We ran PET-OMAD-S (machine-learned potential) on tetragonal tantalum aluminum germanide Ta<sub>4</sub>AlGe (space group No. 97) and found that its E<sub>f</sub> is -0.29 eV per atom.
When trigonal Al<sub>2</sub>AsB<sub>2</sub>P<sub>3</sub> (space group No. 156) is calculated with PBEsol+D3(BJ) (remark: doubtful: it includes the strain energy of another functional's geometry), the E<sub>f</sub> is -0.10 eV per atom.
When rhombohedral Ti<sub>3</sub>Mo<sub>4</sub> intermetallic (space group No. 160) is calculated with DFT (PBEsol), the lowest Γ-point phonon frequency excluding acoustic modes (imaginary reported as negative) is 143.0 1/cm, the e-ph resistivity at room temperature (I ∥ ab) is 36.92 uOhm cm, the phonon-limited resistivity along the c axis at room temperature is 37.71 uOhm cm, the λ<sub>ep</sub> is 0.574 and the mean free path of electrons at room temperature is 2.994 nm.
We ran MACE-MPA-0 (machine-learned potential) on tetragonal TiPtCu intermetallic (space group No. 129) (remark: without LO-TO splitting) and found that its maximum zone-center phonon frequency (no LO-TO splitting) is 256 1/cm.
When Ga5AlP2As4 (space group R3) is calculated with GAM, the average volume per atom is 23.2 Å^3/atom.
When LaAlO3 (space group Imma) is calculated with DFT (PBEsol), the average volume per atom is 10.8 Å^3/atom. Experimentally, LaAlO3 (Pm-3m) has a volume of 11.11 Å³/atom (diffraction).
We ran rVV10 on 1T-S<sub>2</sub>Ta (+2.4% biaxial strain in the (0001) plane) (remark: without LO-TO splitting) and found that its maximum zone-center phonon frequency (no LO-TO splitting) is 350 1/cm. Experimentally, unstrained S2Ta (2H, P63/mmc) has a highest zone-centre phonon of 404 cm⁻¹ (single crystal, 300 K, Raman spectroscopy).
When monoclinic calcium tungsten sulfide Ca<sub>2</sub>WS<sub>5</sub> (space group No. 5) is calculated with DFT (PBEsol), the bulk modulus is 30 GPa.
When monoclinic Mo<sub>3</sub>Ag intermetallic (space group No. 10) is calculated with DFT (PBEsol), the average volume per atom is 15.6 Å^3/atom.
We ran PET-OMAD-S (machine-learned potential) on orthorhombic Al<sub>3</sub>As<sub>2</sub>P (space group No. 44) and found that its Debye temperature from elastic constants is 399.0 K.
When monoclinic As<sub>2</sub>B<sub>3</sub>GaSb<sub>2</sub> (space group No. 8) (+1% uniaxial strain along [010]) is calculated with DFT (PBEsol), the lowest Γ-point phonon frequency excluding acoustic modes (imaginary reported as negative) is 23.39 1/cm.
When anatase-type O<sub>2</sub>Zr is calculated with r2SCAN+D3(BJ), the energy relative to the Pnma phase is 0.18 meV/atom.
When cubic vanadium iridium germanide VIrGe (space group No. 216) is calculated with HSE06 hybrid DFT, the calculated energy band gap is 1.29 eV.
We ran HISS on CuGeF6 (space group P-1) and found that its average volume per atom is 12.4 Å^3/atom.
When hexagonal cesium zinc arsenide CsZnAs (space group No. 187) is calculated with PET-OMat-S+D3(BJ) (machine-learned potential), the bulk modulus is 32 GPa.
When trigonal scandium indium gallium oxide Sc<sub>2</sub>InGaO<sub>6</sub> (space group No. 164) (-2% uniaxial strain along [0001]) is calculated with DFT (PBEsol), the average volume per atom is 12.0 Å^3/atom.
When tetragonal francium thallium niobium sulfide FrTl<sub>2</sub>NbS<sub>4</sub> (space group No. 121) (+1.6% uniaxial strain along [110]) is calculated with DFT (PBEsol), the lowest Γ-point phonon frequency excluding acoustic modes (imaginary reported as negative) is 24.64 1/cm, the average high-frequency dielectric constant is 5.847 and the zero-frequency electronic refractive index (directional average) is 2.418.
We ran WC on tetragonal niobium aluminum carbide NbAlC (space group No. 129) and found that its mean density of states in a window of roughly ±0.2 eV centred on E<sub>F</sub> is 0.461 states/eV per atom.
We ran r2SCAN meta-GGA on rhombohedral AlAs<sub>3</sub>Ga<sub>3</sub>P (space group No. 160) (+1.2% biaxial strain in the (11-20) plane) and found that its E<sub>strain</sub> is 3.323 meV/atom and its average in-plane normal stress (+ tensile, − compressive) is 1.974 GPa.
We ran SG4 on tetragonal magnesium cadmium mercury telluride MgCd<sub>2</sub>HgTe<sub>4</sub> (space group No. 111) (at 4 GPa) (remark: without LO-TO splitting) and found that its maximum zone-center phonon frequency (no LO-TO splitting) is 286 1/cm.
When tetragonal Ti<sub>3</sub>MoCuNi intermetallic (space group No. 139) (+1% biaxial strain in the (110) plane) is calculated with DFT (PBEsol), the average volume per atom is 14.3 Å^3/atom.
When tetragonal CaLa<sub>2</sub>NSb (space group No. 123) is calculated with PET-MAD-S 1.6 (machine-learned potential), the elastic stiffness coefficient c<sub>44</sub> is 49.74 GPa, the VRH Poisson's ratio is 0.268, the polycrystalline longitudinal sound velocity is 4.315 km s⁻¹, the v<sub>t</sub> (polycrystal) is 2.428 km s⁻¹ and the Debye temperature from elastic constants is 275.4 K.
When cubic HfV<sub>4</sub>W intermetallic (space group No. 216) is calculated with TM, the mean density of states in a window of roughly ±0.2 eV centred on E<sub>F</sub> is 1.639 states/eV per atom.
When rhombohedral SrPd intermetallic (space group No. 166) is calculated with HSE06 hybrid DFT, the E<sub>f</sub> is -0.58 eV per atom.